Calculated properties

Within HSE03+SOC, HfSe2Br2 (space group C2/m) is found to have a calculated lowest direct band-gap energy E_dir of 1.900 eV. Within HSE03, Zn4AsPN6 (space group Cm) (+2% biaxial strain in the (010) plane) is found to have a calculated lowest direct band-gap energy E_dir of 3.388 eV. InAlP2 (space group P-4m2) was studied in GW (G0W0@HSE06), where its calculated lowest direct band-gap energy E_dir equals 2.404 eV. Measurements on Al0.5In0.5P (alloy, F-43m) find a smallest direct gap of 2.69 eV (film, 5 K). Within RS-DDH, MgTl2SeSTe2 (space group P1) is found to have a calculated lowest direct band-gap energy E_dir of 0.955 eV.